LuTl3 (Pm-3m): theory against experiment

Lattice constant a: expt.: 4.653 Å (diffraction); 4.638 Å (diffraction) | calculated: DFT-PBE 4.756 Å; DFT-PBEsol 4.644 Å
Volume: expt.: 25.18 Å³/atom (diffraction) | calculated: WC 24.97 Å³/atom; DFT (LDA) 23.82 Å³/atom; r²SCAN+rVV10 25.36 Å³/atom; DFT-PBEsol 25.03 Å³/atom; DFT-PBE 26.89 Å³/atom; PET-OMAD-S (machine-learned potential) 25.3 Å³/atom; SevenNet-l3i5 (machine-learned potential) 26.97 Å³/atom; PW91 27.03 Å³/atom; rSCAN 25.74 Å³/atom; DFT-r2SCAN 25.82 Å³/atom; MACE-MPA-0 (machine-learned potential) 26.42 Å³/atom